DFT results

Na2Ti3O7-type lithium trititanate, Ta_Ti (site 3 of 3), 1 in 12; optB88-vdW (remark: doubtful: it includes the strain energy of another functional's geometry); substitution energy 1.48 eV
monoclinic Ca₃Pt₇Zn₂ (C2/m, #12), Ag_Zn, 1 in 6; r²SCAN; density of states within about 0.4 eV of the Fermi level 0.480 states/eV per atom
(010)-oriented orthorhombic Ti₂VSi₃ surface (Amm2, #38), 7.5 Å film; r²SCAN; density of states within about 0.2 eV of the Fermi level 0.644 states/eV per atom
SrSeO3 (Pnma); LDA; calculated smallest direct gap 4.046 eV
Sc4CSeS2 (I4/mmm); BEEF-vdW; energy of formation -1.51 eV per atom
(100)-oriented tetragonal Hf₂Zn surface (I4/mmm, #139), 11.2 Å film; PBEsol; density of states within about 0.2 eV of the Fermi level 1.062 states/eV per atom
(100)-oriented tetragonal Y₂Ge₃N₄O₃ surface (P-42₁m, #113), 7.8 Å film; HSEsol; electron affinity 3.27 eV
SrMgPt2Zn (I-4m2), Y substituting for Sr, 1 in 5; r²SCAN; substitution energy -0.46 eV
WMoO6 (Pm), sheet, 2 layers; rev-vdW-DF2 (remark: doubtful); ionization potential 9.02 eV
tetragonal Tl₂CdTiO₄ (I-4, #82); r²SCAN50+SOC; onset of strong absorption (10 per μm) 5.603 eV; reflectance at 589 nm 11.19 %; refractive index at 589 nm 2.005; extinction coefficient at 589 nm 0.000; refractive index at 193 nm 2.615; extinction coefficient at 193 nm 0.654
MnFe2Ge (F-43m); PBEsol; net moment 0.76 μB per atom [measured: MnFe2Ge (hexagonal DO19, P63/mmc): saturation moment per atom = 1.255 μB (5 K, vibrating sample magnetometry)]
Ba2CuO3 (Immm), Ru substituting for Cu, 1 in 5; r²SCAN; substitution energy -0.42 eV
MoAl2 (Cmcm), (001) surface, 11.0 Å film; SCAN+rVV10; density of states within about 0.2 eV of the Fermi level 0.566 states/eV per atom
tetragonal Sr₂PtAuAl₁₂ (I4/mmm, #139); r²SCAN+SOC (remark: doubtful: it includes the strain energy of another functional's geometry); energy of mixing from SrPtAl6 and SrAuAl6 in the P4/mmm structure -7.503 meV/atom
rhombohedral Ca₂PtSi (R3m, #160), Ir_Pt, 1 in 7; HSE06; density of states within about 0.4 eV of the Fermi level 0.526 states/eV per atom
tetragonal RuCo₂CuAl₄ (P4/mmm, #123), V_Ru×, 32-atom cell, from the pure elements; BEEF-vdW; defect formation energy 1.87 eV
orthorhombic GaAl₂As₃ (Pmn2₁, #31); r²SCAN; calculated smallest direct gap 1.729 eV
monoclinic Cd₂Hg₃Zn₂Te₇ (Cm, #8), V_Te× (site 3 of 7), 42-atom cell; r²SCAN; mean outward shift of the defect site's first shell of neighbours 0.098 Å; largest shift of a host atom 1.903 Å
Ta₄Ga₂C, (100)-oriented film, about 7 Å thick (on the ordered crystal's own axes), with Nb for the outermost Ta; r²SCAN; density of states within about 0.2 eV of the Fermi level 0.631 states/eV per atom
hexagonal Sr₃MnN₃ (P6₃/m, #176), S_N, 1 in 12; HSE06 (remark: doubtful: it includes the strain energy of another functional's geometry); substitution energy -1.72 eV
triclinic CuAgAs₂O₄ (P1, #1); B1WC; calculated band gap 3.32 eV
tetragonal TiWRu₃Co₃ (P4mm, #99), V_Ti×, 32-atom cell, from the pure elements; r²SCAN; defect formation energy 4.26 eV
monoclinic ordered Zr₀.₅Ti₀.₅GeO₄ (Cm, #8); PBEsol; lattice constant a 11.98 Å; lattice constant b 3.805 Å; lattice constant c 6.632 Å
Y6Ga2Al (P-62m); MACE-MPA-0 (machine-learned potential); bulk modulus 50 GPa